Computed values

silicon tetrafluoride (SiF$_{4}$) (I$\bar{4}$3m, no. 217) was studied in LDA, where its lowest optical phonon at the zone centre (negative if imaginary) equals 131.3 cm⁻¹.
Within HSE06, AlInS$_{2}$ (R$\bar{3}$m, no. 166) is found to have a lowest optical phonon at the zone centre (negative if imaginary) of -43.33 cm⁻¹.
Within r²SCAN+rVV10, TaRu$_{5}$ (Cmmm, no. 65) is found to have a density of states within about 0.2 eV of the Fermi level of 0.936 states/eV per atom.
Within HSE06, Rb$_{3}$SeF (Pm$\bar{3}$m, no. 221) is found to have a density of 3.715 g/cm³, a mean distance to the nearest neighbour of 2.929 Å, a lattice constant a of 5.410 Å and a mean distance from the Rb site to its 2 nearest neighbours of 2.705 Å.
RbLiBr$_{2}$ (Immm, no. 71) (external pressure of 1.5 GPa) was studied in GGA-PBEsol, where its volume equals 28.3 Å³/atom. As measured, RbLiBr2 (Cmcm) at ambient pressure has a volume of 31.56 Å³/atom (diffraction).
Within rev-vdW-DF2, Ca$_{2}$AgIn (P4/mmm, no. 123) is found to have a volume of 26.7 Å³/atom.
SnGe (P3m1, no. 156) (external pressure of 4.5 GPa) was studied in LDA, where its calculated band gap equals 0.00 eV.
Ga$_{3}$AlN$_{3}$Sb (Amm2, no. 38) was studied in MACE-MPA-0 (machine-learned potential), where its volume equals 14.9 Å³/atom.
Within HSE06, YAu$_{2}$Al (Fm$\bar{3}$m, no. 225) is found to have a density of states within about 0.2 eV of the Fermi level of 0.339 states/eV per atom.
SnCo3Ge2 (P6/mmm) was studied in LDA, where its energy of formation equals -0.35 eV/atom.
Within r²SCAN, B$_{2}$Ga$_{2}$Al$_{3}$As$_{7}$ (R3m, no. 160) (remark: without LO-TO splitting) is found to have a top optical phonon of 634 cm-1.
Within rVV10, Hf2TiS5Se (Cm) (+1.5% uniaxial strain along [100]) is found to have a lowest optical phonon at the zone centre (negative if imaginary) of -82.57 cm⁻¹.
Within PET-OMAD-S (machine-learned potential), LuGaB$_{2}$O$_{6}$ (R$\bar{3}$, no. 148) is found to have a volume of 10.0 Å³/atom.
Mg$_{2}$LaAg (F$\bar{4}$3m, no. 216) was studied in MS0, where its energy of formation equals -0.24 eV/atom.
Within HISS, α′-Ag$_{3}$In (under +2.25% shear between [001] and [110]) is found to have a density of states within about 0.2 eV of the Fermi level of 0.233 states/eV per atom, a mean Fermi velocity of 14.87 10⁵ m/s and a shear stress of 1.254 GPa.
Within SevenNet-l3i5 (machine-learned potential), Mg$_{2}$Si$_{2}$PSb$_{3}$ (C2, no. 5) is found to have a shear modulus (Hill average) of 16.60 GPa, a Young's modulus (Hill average) of 44.69 GPa, a highest zone-centre vibration of the computed cell of 387.8 cm⁻¹, a Poisson's ratio (Hill average) of 0.346, a longitudinal speed of sound in a polycrystal of 4.370 km/s and a transverse speed of sound in a polycrystal of 2.118 km/s.